Calculated properties

Q: What does PBE0@PBE give for ordered Mg<sub>0.5</sub>Zn<sub>0.5</sub>O (R3m)?
A: The calculated band gap is 4.19 eV.
Experiment gives Mg0.5Zn0.5O (alloy, P63mc) a band gap of 4.5 eV (film).

Task: estimate the PBE result for TiMo2RuN2 (Imm2).
Answer: calculated band gap 0.00 eV

Q: What does HSE06@PBE give for the (111) surface of cubic PtK<sub>2</sub>Br<sub>6</sub> (Fm-3m) (t<sub>film</sub> = 11.5 Å)?
A: The calculated band gap is 2.33 eV.

Q: What does HSE06@PBE give for the (001) surface of Na3HF2 (C2/m) (12.7 Å film)?
A: The calculated band gap is 4.73 eV.